PBEsol run on lead sulfide PbS (space group P6₃/mmc) finished: Hill-averaged shear modulus G_H = 26.75 GPa, Young's modulus (Voigt–Reuss–Hill average) = 69.54 GPa, energy relative to the rock-salt phase = 64.46 meV/atom, polycrystalline Poisson's ratio ν (Hill average) = 0.300, longitudinal wave speed c_L in a polycrystal = 3.502 km/s, polycrystalline shear wave velocity = 1.873 km/s [experiment: PbS (Fm-3m): longitudinal speed of sound 3450 m/s (300 K, ultrasonic pulse-echo), transverse speed of sound 2.05 km/s (from the shear modulus and density); PbS (cubic, Fm-3m): Young's modulus 84 GPa (polycrystal, 293 K); PbS (galena, Fm-3m): shear modulus 32.6 GPa; PbS (rock salt, Fm-3m): Poisson's ratio 0.28 (ultrasonic sound velocity)]
PET-MAD-S 1.6 (machine-learned potential) run on ordered Hf₀.₅Zr₀.₅N (space group R3m) finished: Hill-averaged shear modulus G_H = 62.83 GPa, Young's modulus (Voigt–Reuss–Hill average) = 169.2 GPa, single-crystal elastic constant C11 = 274.4 GPa, single-crystal elastic constant C12 = 144.5 GPa, single-crystal elastic constant C13 = 133.6 GPa, single-crystal elastic constant C33 = 276.3 GPa
MACE-MPA-0+D3(BJ) (machine-learned potential) run on Ga8Se7S (space group Cm) finished: Hill-averaged shear modulus G_H = 20.74 GPa, Young's modulus (Voigt–Reuss–Hill average) = 52.28 GPa, polycrystalline Poisson's ratio ν (Hill average) = 0.260
PBEsol run on Zn4STe3 (space group Pmm2) finished: Hill-averaged shear modulus G_H = 25.81 GPa, Young's modulus (Voigt–Reuss–Hill average) = 67.01 GPa, polycrystalline Poisson's ratio ν (Hill average) = 0.298, longitudinal wave speed c_L in a polycrystal = 4.043 km/s, polycrystalline shear wave velocity = 2.167 km/s
MACE-MPA-0 (machine-learned potential) run on tantalum hafnium carbide Ta₃HfC₂ (space group P6₃/mmc) finished: Hill-averaged shear modulus G_H = 58.27 GPa, Young's modulus (Voigt–Reuss–Hill average) = 162.2 GPa, single-crystal elastic constant C11 = 365.0 GPa, single-crystal elastic constant C12 = 235.7 GPa, single-crystal elastic constant C13 = 163.2 GPa, single-crystal elastic constant C33 = 399.3 GPa
LDA run on rhombohedral GeSb₂Te₄ finished: Hill-averaged shear modulus G_H = 28.41 GPa, Young's modulus (Voigt–Reuss–Hill average) = 69.50 GPa, single-crystal elastic constant C11 = 92.31 GPa, single-crystal elastic constant C12 = 20.36 GPa, single-crystal elastic constant C13 = 27.36 GPa
GFN1-xTB (tight binding) run on ordered Si₀.₅Ge₀.₅ (space group Imm2) finished: Hill-averaged shear modulus G_H = 39.19 GPa, Young's modulus (Voigt–Reuss–Hill average) = 100.4 GPa, polycrystalline Poisson's ratio ν (Hill average) = 0.281, Vickers hardness H_V from an empirical formula = 5.918 GPa, longitudinal wave speed c_L in a polycrystal = 5.969 km/s
PET-OMAD-S (machine-learned potential) run on Al₄NAs₂Sb (space group Pmm2) finished: Hill-averaged shear modulus G_H = 31.44 GPa, Young's modulus (Voigt–Reuss–Hill average) = 83.25 GPa, polycrystalline Poisson's ratio ν (Hill average) = 0.324, longitudinal wave speed c_L in a polycrystal = 5.448 km/s, polycrystalline shear wave velocity = 2.779 km/s, elastic Debye temperature θ_D = 341.1 K
PET-OMat-S (machine-learned potential) run on chromium niobium nitride CrNbN₂ (space group Fd3̄m) finished: Hill-averaged shear modulus G_H = 110.2 GPa, Young's modulus (Voigt–Reuss–Hill average) = 294.4 GPa, largest normal-mode wavenumber at the simulation cell's Brillouin-zone center = 618.5 cm⁻¹, relative energy E_rel (reference: P4/mmm ordering) = -31.31 meV/atom, polycrystalline Poisson's ratio ν (Hill average) = 0.336, longitudinal wave speed c_L in a polycrystal = 7.838 km/s
SevenNet-l3i5 (machine-learned potential) run on SiPb (space group P6₃/mmc) finished: Hill-averaged shear modulus G_H = 8.54 GPa, Young's modulus (Voigt–Reuss–Hill average) = 23.89 GPa, single-crystal elastic constant C11 = 40.06 GPa, single-crystal elastic constant C12 = 35.65 GPa, single-crystal elastic constant C13 = 37.67 GPa, single-crystal elastic constant C33 = 65.98 GPa
PET-OMat-S (machine-learned potential) run on manganese cobalt gallium antimonide Mn₃Co₆Ga₂Sb (space group P3̄m1) finished: Hill-averaged shear modulus G_H = 92.02 GPa, Young's modulus (Voigt–Reuss–Hill average) = 236.4 GPa, single-crystal elastic constant C11 = 329.2 GPa, single-crystal elastic constant C12 = 117.3 GPa, single-crystal elastic constant C13 = 99.77 GPa, single-crystal elastic constant C33 = 351.2 GPa
MACE-MPA-0 (machine-learned potential) run on intermetallic RhPtCu₂Al₈ (space group C222) finished: Hill-averaged shear modulus G_H = 49.11 GPa, Young's modulus (Voigt–Reuss–Hill average) = 131.9 GPa